First-principles data

* tetragonal Ca1 P1 S1 Y1 (#123), (100) in-plane biaxial strain of -0.8%: PBEsol calculated band gap E<sub>g</sub> 0.00 eV
* orthorhombic Hf1 N4 Ti1 Zr2 (#67): LDA calculated band gap E<sub>g</sub> 0.00 eV
* hexagonal Mo1 Nb1 S8 Ti2 (#187), -0.8% uniaxial strain parallel to [11-20]: optB88-vdW calculated band gap E<sub>g</sub> 0.00 eV
* hexagonal Fe4 Hg1 Pb1 (#187): LDA calculated band gap E<sub>g</sub> 0.00 eV
* zinc-blende ZnO, -1.5% uniaxial strain parallel to [111]: WC calculated band gap E<sub>g</sub> 0.58 eV; vs experimental value: unstrained ZnO (zinc blende, F-43m): band gap = 3.27 eV
* monoclinic H4 K1 N2 Na1 (#6), pressure: 3 GPa: PW91 calculated band gap E<sub>g</sub> 2.48 eV
* orthorhombic Al1 Cu2 Ga1 O4 (#44): LDA calculated band gap E<sub>g</sub> 1.36 eV; vs experimental value: CuAl0.5Ga0.5O2 (alloy, R-3m): band gap = 2.84 eV (optical absorption)
* portlandite (CaH<sub>2</sub>O<sub>2</sub>), (0001) in-plane biaxial strain of +0.75%: PBE0 calculated band gap E<sub>g</sub> 6.69 eV
* tetragonal Na1 Re1 S4 (#141): HSE06@PBE calculated band gap E<sub>g</sub> 1.14 eV
* orthorhombic Ba3 O9 Sn1 Ti2 (#65), pressure: 5 GPa: r2SCAN calculated band gap E<sub>g</sub> 2.78 eV
* zinc-blende GaP (#216): HSE06+D3(BJ) calculated band gap E<sub>g</sub> 2.34 eV; vs experimental value: band gap = 2.25 eV (zincblende, 300 K)
* TiSiGe (C2/m), +2.4% biaxial strain in the (001) plane: PBEsol calculated band gap E<sub>g</sub> 0.00 eV